Computed values

wurtzite GaN (P6$_3$mc), (11$\bar{2}$0) biaxial strain, ε = +1.5% by PBE+D3 (remark: without LO-TO splitting) => highest Γ-point phonon frequency 648 cm^-1; vs experimental value: unstrained GaN (P63mc): highest zone-centre phonon 692 cm⁻¹ (300 K, inelastic x-ray scattering)
ZnSiN$_2$ (R3m) by PBE+D3(BJ) (remark: without LO-TO splitting) => highest Γ-point phonon frequency 1007 cm^-1
ZrS$_2$, ultrathin sheet by GGA-PBE (remark: without LO-TO splitting) => highest Γ-point phonon frequency 334 cm^-1
NbYBa$_2$O$_6$ (Fm$\bar{3}$m), (111) biaxial strain, ε = +0.5% by PET-MAD-S 1.6+D3(BJ) (machine-learned potential) (remark: without LO-TO splitting) => highest Γ-point phonon frequency 789 cm^-1; vs experimental value: unstrained NbYBa2O6 (Fm-3m): highest zone-centre phonon 806 cm⁻¹ (powder, Raman)
In$_4$PAs$_3$ (R3m) by GFN1-xTB (tight binding) (remark: without LO-TO splitting) => highest Γ-point phonon frequency 335 cm^-1
PTaO4 (Cmcm) by GGA-PBE (remark: without LO-TO splitting) => highest Γ-point phonon frequency 1031 cm^-1
chalcopyrite CdSiAs$_2$ by GGA-PBE (remark: without LO-TO splitting) => highest Γ-point phonon frequency 368 cm^-1
ScN (F$\bar{4}$3m), keeping the InN lattice by GGA-PBEsol (remark: without LO-TO splitting) => highest Γ-point phonon frequency 430 cm^-1; vs experimental value: ScN (Fm-3m): highest zone-centre phonon 340.7 cm⁻¹ (film, spectroscopic ellipsometry)
alpha-Ti, shear strain of +3.6% between the [0001] and [1$\bar{1}$00] directions by MEAM (force field) (remark: without LO-TO splitting) => highest Γ-point phonon frequency 259 cm^-1
YNaF$_4$ (R$\bar{3}$m) by GGA-PBE (remark: without LO-TO splitting) => highest Γ-point phonon frequency 439 cm^-1
Ir$_2$YSi$_2$ (I4/mmm) by GGA-PBE (remark: without LO-TO splitting) => highest Γ-point phonon frequency 481 cm^-1
MgCa$_3$LiB$_3$N$_6$ (R$\bar{3}$m) by GGA-PBEsol (remark: without LO-TO splitting) => highest Γ-point phonon frequency 1762 cm^-1
Ga$_3$Y (Pm$\bar{3}$m), keeping the ScGa$_3$ lattice by DFT-LDA (remark: without LO-TO splitting) => highest Γ-point phonon frequency 263 cm^-1
PbAu$_3$ (Fm$\bar{3}$m) by PET-OMat-S (machine-learned potential) (remark: without LO-TO splitting) => highest Γ-point phonon frequency 87 cm^-1
Si$_3$Sb$_4$ (I$\bar{4}$3d) by GGA-PBE (remark: without LO-TO splitting) => highest Γ-point phonon frequency 320 cm^-1
fluorite-type CoSi$_2$ (Fm$\bar{3}$m) by DFT-LDA (remark: without LO-TO splitting) => highest Γ-point phonon frequency 349 cm^-1